Computed values

We ran OFR2 on HfV3Ru4 [P4/mmm, #123] (remark: doubtful: it includes the strain energy of another functional's geometry) and found that its energy of formation is -0.33 eV per atom.

We ran DFT-PBEsol on Li2CdPbO4 [I-42m] and found that its elastic constant C33 is 41.90 GPa, its elastic constant C44 is 31.54 GPa, its Poisson's ratio (Hill average) is 0.334, its longitudinal speed of sound in a polycrystal is 3.602 km/s, its transverse speed of sound in a polycrystal is 1.798 km/s and its elastic Debye temperature is 257.9 K.

When Cu3O [P-31m] is calculated with DFT-r2SCAN, the resistivity at 300 K is 32.0 μΩ cm.

When BeZn2S3 [Imm2, #44] is calculated with DFT-HSE06, the calculated smallest direct gap is 4.267 eV.

We ran DFT (LDA) on 3R-silver indium oxide ([11-20] axis strained by +2%, remaining dimensions unchanged) and found that its energy relative to the unstrained cell is 3.091 meV/atom and its uniaxial stress, positive in tension is 3.384 GPa.

When marcasite FeS2 [Pnnm] (-0.75% biaxial strain in the (001) plane) is calculated with PET-OMat-S (machine-learned potential), the volume is 13.4 Å³ per atom. Experiment gives unstrained FeS2 (Pnnm) a volume of 13.61 Å³/atom (diffraction).

When Ga4NP2As [R3m, #160] is calculated with SevenNet-l3i5 (machine-learned potential), the energy of formation is -0.23 eV per atom.

When hexagonal zinc telluride [P63mc, #186] is calculated with PBEsol on HSE06 bands + SOC, the electron mobility at 300 K (mean over directions) is 1196 cm²/(V s), the electron mobility at 300 K (in the basal plane) is 1121 cm²/(V s), the electron mobility at 300 K (along c) is 1345 cm²/(V s), the hole mobility at 300 K (mean over directions) is 150.7 cm²/(V s), the hole mobility at 300 K (in the basal plane) is 180.3 cm²/(V s) and the hole mobility at 300 K (along c) is 91.65 cm²/(V s). Experimentally, ZnTe (F-43m) has a hole mobility of 74 cm²/(V s) (295 K, Hall mobility, Hall effect and current-voltage measurements) and a hole mobility of 100 cm²/(V s) (298 K). Experimentally, ZnTe (phase not stated) has an electron mobility of 340 cm²/(V s) (298 K, measured on illuminated samples). Experimentally, ZnTe (sphalerite, F-43m) has an electron mobility of 340 cm²/(V s) (298 K). Experimentally, ZnTe (zincblende, F-43m) has an electron mobility of 340 cm²/(V s) (300 K, intrinsic).

We ran HLE17 on fergusonite lutetium niobate and found that its calculated smallest direct gap is 3.944 eV.

When Zr2Zn2Sn [Cmmm, #65] is calculated with DFT-r2SCAN, the resistivity at 300 K is 44.3 μΩ cm.

When YAgTe2 [C2/m, #12] is calculated with DFT-PBEsol (remark: doubtful: it relaxed to a cell whose proportions differ from the given one's by over 8%), the bulk modulus is 58 GPa.

When K4H2ClBr [P2/m, #10] (under 4 GPa pressure) is calculated with DFT-PBEsol, the calculated smallest direct gap is 4.008 eV.